DFT results

[DFT-PBEsol] ZrTi3Si3Ge in Pm, -2.4% biaxial strain in the (001) plane: electronic density of states near the Fermi level (within about 0.2 eV) = 0.312 states/eV per atom, E_strain = 15.84 meV per atom, mean in-plane stress (negative in compression) = -6.816 GPa
[r2SCAN+rVV10] HgAg3 in Pm-3m, cubic: mean atomic volume = 18 Å³/atom
[rev-vdW-DF2] SnGe3S2Se2 in Pm, +1.2% uniaxial strain along [010]: directionally averaged hole effective mass (harmonic mean) = 0.476 m_0, E_strain = 0.540 meV per atom, uniaxial tensile stress (negative in compression) = 0.647 GPa
[PBE+D3(BJ)] ordered Ga0.5Al0.5As in P3m1, trigonal, at 1 GPa: electron effective mass m* = 0.08 m_0
[DFT-PBEsol] Ba3SrTa2O9 in P63/mmc, -2.4% biaxial strain in the (10-10) plane, other dimensions held: directionally averaged hole effective mass (harmonic mean) = 2.648 m_0, E_strain = 13.88 meV per atom, mean in-plane stress (negative in compression) = -5.653 GPa
[DFT-PBEsol] MgCl2 in P63/mmc, hexagonal: bulk elastic modulus = 37 GPa
[DFT-PBE] PbSrSn2O6 in Pmm2, orthorhombic: mean atomic volume = 14 Å³/atom
[DFT (LDA)] Cr2PBr2I in Pmm2, orthorhombic, spins alternating (010) planes (remark: doubtful: it includes the strain energy of another functional's geometry): energy difference ΔE relative to the ferromagnetically initialised solution = 58.82 meV per Cr atom
[DFT-PBE] ZrTi2NbSi8 in Pm: mean atomic volume = 15 Å³/atom
[DFT (r2SCAN)] PtNiAl3 in P3m1, trigonal: mean atomic volume = 15 Å³/atom
[DFT-PBEsol] InF3 in P-3m1, trigonal: lowest q = 0 optical phonon frequency ν_opt (minus sign if imaginary) = 140.7 1/cm, direction-averaged optical dielectric constant = 2.692
[PET-OMat-S (machine-learned potential)] LiRhAl2 in Fm-3m, cubic: mean atomic volume = 14 Å³/atom; vs experiment: volume = 13.35 Å³/atom (diffraction)
[DFT-PBE] wurtzite ZnS in P63mc, -0.8% biaxial strain in the (0001) plane: E_strain = 1.470 meV per atom, mean in-plane stress (negative in compression) = -1.190 GPa
[DFT (LDA)] NaLiCl2 in P4/mmm: formation energy from the elements = -2.0 eV per atom
[PBE+U] Gd3Co3C in Fd-3m, cubic: highest spin moment of any atom = 7.040 μB
[PW91] ordered Ta0.5Nb0.5C in R-3m, rhombohedral (remark: doubtful: it includes the strain energy of another functional's geometry): relative energy E_rel (reference: P3m1 ordering) = -1.801 meV per atom